Calculated properties

[r2SCAN meta-GGA] Na2NiO2 in Cmc21, Ga substituting for Ni, 1 in 6: unit cell dimension a = 2.850 Å, lattice constant b = 10.13 Å, unit-cell edge length c = 8.262 Å, mean distance between the dopant and its 4 nearest neighbours = 1.886 Å, ΔV_atom/V_atom = 2.556 %
[r2SCAN meta-GGA] ilmenite-type ZnSnO3 in R-3, Cd substituting for Sn, 25% Cd: total spin moment ms of the cell = 2 Bohr magnetons, largest local magnetic moment (spin contribution) = 0.314 Bohr magnetons
[HSE06 hybrid DFT] barium indium aluminum telluride (BaInAlTe₄) in P4/nbm, (100)-oriented surface, 12.8 Å film: nearest-neighbor distance averaged over all atoms = 2.795 Å, distance between the top and bottom atomic planes of the slab = 11.68 Å, shortest interatomic distance = 2.624 Å
[HSE06 hybrid DFT] gold tin antimonide (AuSn₄Sb₃) in Pmn2₁, substitutional indium on the tin site (site 1 of 3), 1 in 16 (remark: doubtful: it includes the strain energy of another functional's geometry): ΔE_sub = 0.0 eV
[HSE06 hybrid DFT] intermetallic ScIr₂Ga₄(0001) surface in R3̄m, 13.8 Å film: work function = 4.0 eV
[HSE06 hybrid DFT] lanthanum nickel phosphide (La₂Ni₃P₄) in P4̄m2, substitutional cobalt on the nickel site (site 3 of 3), 1 in 12: electronic density of states near the Fermi level (within about 0.4 eV) = 0.303 states/eV per atom
[r2SCAN meta-GGA] NaSO₂ in P2/c (remark: doubtful: it includes the strain energy of another functional's geometry): E_form = -1.6 eV/atom; vs experiment: formation enthalpy = -1232 kJ/mol for Na2S2O4 (298.15 K, evaluated thermochemical data)
[PBEsol+DMFT] intermetallic Ta₃Ni in Pm3̄n: calculated electronic band gap = 0.0 eV
[SCAN] tin lead oxide (Sn₃PbO₈) in Pm (remark: doubtful: it includes the strain energy of another functional's geometry): formation energy referenced to the Pnma phases of PbO₂ and SnO₂ = 12.65 meV per atom
[DFT (PBEsol)] MnFeNi14 in P4/mmm, neutral Ni vacancy (site 5 of 5), 32-atom cell, from the pure elements: formation energy E_f = 1.8 eV
[HSE06+SOC] CsK₄CuO₂Se in P4/mmm, substitutional arsenic on the oxygen site, 1 in 8: calculated energy separation between the highest filled and lowest empty states = 1.033 eV, total spin moment ms of the cell = 0.999 Bohr magnetons, largest local magnetic moment (spin contribution) = 0.267 Bohr magnetons, magnitude of the largest atomic orbital magnetic moment = 0.225 Bohr magnetons
[DFT (PBEsol)] intermetallic Sc₃RuCoAl₄ in P6̄: cell volume per atom = 17 Å³/atom